gallium monophosphide by LDA -> atomic volume 19.7 Å³/atom; vs measured: volume 20.24 Å³/atom (diffraction)
cadmium(II) telluride by LDA -> atomic volume 33.1 Å³/atom; vs measured: volume 34.01 Å³/atom (diffraction)
L12 SnPd₃ by PBE -> atomic volume 16.5 Å³/atom; vs measured: volume 15.61 Å³/atom (diffraction)
wurtzite boron monophosphide, at 4 GPa by r²SCAN -> atomic volume 11.4 Å³/atom; vs measured: BP (F-43m) at ambient pressure: volume 11.68 Å³/atom (diffraction)
Ni2TlS2 [I4/mmm] by PBE -> atomic volume 18.7 Å³/atom; vs measured: volume 18.36 Å³/atom (diffraction)
cubic dilithium sulfide, at 20 GPa by PET-OMAD-S (machine-learned potential) -> atomic volume 11.4 Å³/atom; vs measured: Li2S (Fm-3m) at ambient pressure: volume 15.62 Å³/atom (diffraction)
beta′-AgMg by optB88-vdW -> atomic volume 18.2 Å³/atom; vs measured: volume 16.85 Å³/atom (diffraction)
AlB2-type yttrium diboride [No. 191], at 4 GPa by PBEsol -> atomic volume 11.6 Å³/atom; vs measured: YB2 (P6/mmm) at ambient pressure: volume 12.12 Å³/atom (diffraction)
hexagonal-diamond Ge [P63/mmc] by revTPSS -> atomic volume 23.2 Å³/atom; vs measured: Ge (Fd-3m): volume 22.63 Å³/atom (298 K, diffraction)
Ge₂SiC [No. 115] by r²SCAN -> atomic volume 16.4 Å³/atom
TiWC [No. 119] by LDA -> atomic volume 12.4 Å³/atom
VWC₂ [No. 187] by PBE -> atomic volume 10.0 Å³/atom
niccolite (nickel monoarsenide) by PBEsol -> atomic volume 13.9 Å³/atom; vs measured: volume 14.07 Å³/atom (diffraction)
NiSi₃P₄ [No. 121] by PBEsol -> atomic volume 17.3 Å³/atom; vs measured: volume 17.22 Å³/atom (diffraction)
HgCd₃S₄ [No. 115] by PBE -> atomic volume 26.4 Å³/atom
zincblende cadmium(II) selenide, +0.8% biaxial strain in the (001) plane by vdW-DF-cx -> atomic volume 28.9 Å³/atom; vs measured: unstrained CdSe (P63mc): volume 28.05 Å³/atom (diffraction)
Mo₂NbZr [No. 225] by r²SCAN -> atomic volume 17.5 Å³/atom
Zn₂STe [No. 115], +1.2% biaxial strain in the (001) plane by Stillinger-Weber (force field) -> atomic volume 24.4 Å³/atom
cubic Laves phase W₂Hf by r²SCAN -> atomic volume 18.2 Å³/atom; vs measured: volume 18.23 Å³/atom (diffraction)
Zn₂TeSe [No. 115] by LDA -> atomic volume 24.3 Å³/atom
rocksalt silver monochloride by PBE+D3(BJ) -> atomic volume 21.1 Å³/atom; vs measured: volume 21.33 Å³/atom (diffraction)
Be [P63/mmc], at 5 GPa by PBEsol -> atomic volume 7.5 Å³/atom; vs measured: Be (P63/mmc) at ambient pressure: volume 8.11 Å³/atom (diffraction)
MoZrC [No. 109] by PBEsol -> atomic volume 14.4 Å³/atom
W2Ta [I4/mmm] by PBEsol -> atomic volume 16.2 Å³/atom